First-principles data

Compound & Symmetry & Case & Functional & Remark & Result & expt. \\
\hline
ScTiGe & No. 129 & - & r²SCAN & - & density of states within about 0.4 eV of the Fermi level 0.779 states/eV per atom & - \\
Ta2Mo2CoIrRh2 & Pmmm & 2 + 2 superlattice & HSE12 & - & density of states within about 0.4 eV of the Fermi level 0.529 states/eV per atom & - \\
Ta₂Nb₂C₃ & No. 160 & (4+4) SL & GGA-PBEsol & - & density of states within about 0.4 eV of the Fermi level 0.298 states/eV per atom & - \\
Nb₂CoIrNi₈ & No. 31 & (2+2) SL & GGA-PBEsol & - & density of states within about 0.4 eV of the Fermi level 1.088 states/eV per atom; spin polarisation near the Fermi level -25.71 %; largest spin moment on one atom 1.452 μB & - \\
Zn₄Ga₂MgAl & No. 12 & (2+2) SL & r2SCAN+D4 & - & density of states within about 0.4 eV of the Fermi level 0.287 states/eV per atom & - \\
ZrScAl & No. 156 & (2+2) SL & rVV10 & - & density of states within about 0.4 eV of the Fermi level 1.107 states/eV per atom & - \\
TaPt₂ & No. 63 & - & vdW-DF3-opt2 & - & density of states within about 0.4 eV of the Fermi level 0.447 states/eV per atom & - \\
Zr₂MnZn & No. 123 & - & LAK & - & density of states within about 0.4 eV of the Fermi level 0.605 states/eV per atom & - \\
HfZr3Ti3In & P3m1 & 2 + 2 superlattice & HSE06 & - & density of states within about 0.4 eV of the Fermi level 0.660 states/eV per atom & - \\
FeCo₄Pd₃ & No. 139 & - & PBEsol+SOC & - & density of states within about 0.4 eV of the Fermi level 1.084 states/eV per atom; largest spin moment on one atom 2.752 μB; largest orbital moment on one atom, in size 0.097 μB & - \\
ordered IrSn₀.₅Ge₀.₅ & No. 51 & (1+1) SL & SOGGA & - & density of states within about 0.4 eV of the Fermi level 0.402 states/eV per atom & - \\
Au₂Zn₃Cu₃ & No. 47 & (1+1) SL & LAK & - & density of states within about 0.4 eV of the Fermi level 0.274 states/eV per atom & - \\
ordered Hf₀.₅Zr₀.₅NiSiGe & No. 25 & (1+1) SL & MS1 & - & density of states within about 0.4 eV of the Fermi level 0.605 states/eV per atom & - \\
Ta₄VWMn₂ & No. 123 & (1+1) SL & GGA-PBEsol & - & density of states within about 0.4 eV of the Fermi level 0.712 states/eV per atom & - \\
In₂Al₂N₃As & No. 156 & - & GGA-PBEsol & - & density of states within about 0.4 eV of the Fermi level 0.090 states/eV per atom & - \\
ordered Hf₀.₅Ti₀.₅V₃ & No. 11 & (2+2) SL & HSE06 & - & density of states within about 0.4 eV of the Fermi level 0.992 states/eV per atom & - \\
Hf₂CTe & No. 160 & - & HSE03 & - & density of states within about 0.4 eV of the Fermi level 0.154 states/eV per atom & - \\
3R-NbSe₂ & - & - & HSE12 & - & density of states within about 0.4 eV of the Fermi level 0.577 states/eV per atom & - \\
Nd2CdHg & P4/mmm & 1 + 1 superlattice & r2SCAN+SOC & doubtful: differences from other cells or methods may come from unequal k-meshes, smearings or other settings & density of states within about 0.4 eV of the Fermi level 2.032 states/eV per atom; largest spin moment on one atom 3.136 μB; largest orbital moment on one atom, in size 1.110 μB & - \\
VMoNi₄ & No. 59 & (2+2) SL & r2SCAN+rVV10 & - & density of states within about 0.4 eV of the Fermi level 0.732 states/eV per atom & - \\
NiMoAs2 & P63/mmc & - & rSCAN & - & density of states within about 0.4 eV of the Fermi level 0.397 states/eV per atom & - \\
LaFeO₃ & No. 221 & - & vdW-DF2 & - & density of states within about 0.4 eV of the Fermi level 0.593 states/eV per atom; spin polarisation near the Fermi level -67.83 %; largest spin moment on one atom 2.123 μB & LaFeO3 (Pnma): ordered moment 4.65 μB (for Fe, 43 K, neutron powder diffraction) \\
L12 CrPt3 & Pm-3m & - & GGA-PBEsol & - & density of states within about 0.4 eV of the Fermi level 1.088 states/eV per atom; spin polarisation near the Fermi level 58.44 %; largest spin moment on one atom 2.648 μB; magnetocrystalline anisotropy (positive for an easy axis) 0.000 meV/atom; magnetocrystalline anisotropy per volume (positive for an easy axis) 0.000 MJ/m³; orbital moment of the most magnetic element 0.140 μB & ordered moment 2.88 μB (for Cr, polarized neutron diffraction) \\
CoNiFe₂ & No. 44 & - & r²SCAN & - & density of states within about 0.4 eV of the Fermi level 0.844 states/eV per atom; spin polarisation near the Fermi level -69.35 %; largest spin moment on one atom 2.685 μB & - \\
MnCoNi2 & P4/mmm & - & WC & - & density of states within about 0.4 eV of the Fermi level 1.356 states/eV per atom; spin polarisation near the Fermi level 22.54 %; largest spin moment on one atom 2.516 μB & - \\
TiVB₂ & No. 26 & (2+2) SL & LDA & - & density of states within about 0.4 eV of the Fermi level 0.433 states/eV per atom & - \\
U₂SbAsSe₂ & No. 11 & (2+2) SL & LDA+SOC & - & density of states within about 0.4 eV of the Fermi level 1.840 states/eV per atom; largest spin moment on one atom 1.510 μB; largest orbital moment on one atom, in size 1.892 μB & - \\
LaYCd₆ & No. 129 & (2+2) SL & r²SCAN & doubtful: the k-mesh, or the interpolation on it, may be too coarse & density of states within about 0.4 eV of the Fermi level 0.338 states/eV per atom & - \\
InAu₂Bi & No. 38 & - & LDA & - & density of states within about 0.4 eV of the Fermi level 0.394 states/eV per atom & - \\
CrV₂C & No. 63 & - & GGA-PBEsol & - & density of states within about 0.4 eV of the Fermi level 0.695 states/eV per atom & - \\
ordered HfS₀.₅Se₁.₂₅Te₀.₂₅ & No. 156 & - & rev-vdW-DF2 & - & density of states within about 0.4 eV of the Fermi level 0.190 states/eV per atom & - \\
Ti₂ZnN & No. 63 & - & GGA-PBEsol & - & density of states within about 0.4 eV of the Fermi level 0.546 states/eV per atom & - \\